Calculated properties

crystal; symmetry; functional; remark; result; experiment
ErBiW2O9; Pnma; PBE; -; energy of formation -2.3 eV/atom; -
L12 Au3Pd; -; optB88-vdW; -; volume 17 Å³/atom; -
chalcopyrite ZnGeP2; I-42d; vdW-DF3-opt2; -; volume 20 Å³/atom; volume 20.05 Å³/atom (diffraction)
AlYO3 perovskite; -; LAK; -; energy of formation -3.6 eV/atom; formation enthalpy -1813.4 kJ/mol (perovskite, 298 K)
KZn4B3O9; P2/c; B3LYP; -; "lattice constant a 7.022 Å; lattice constant b 5.037 Å; lattice constant c 12.826 Å; cell angle β 94.32 degrees"; -
normal spinel Al2MgO4; -; RPBE; -; volume 10 Å³/atom; volume 9.87 Å³/atom (diffraction)
Pb4V2O4(Se2O5)(SeO3)4; Fdd2; revPBE+D3; D3 may have made this false; volume 16 Å³/atom; volume 15.07 Å³/atom (296 K, diffraction)
Co2VGa; Fm-3m; HSEsol; -; "spin moment of Co 1.45 μB; spin moment of V 0.52 μB"; -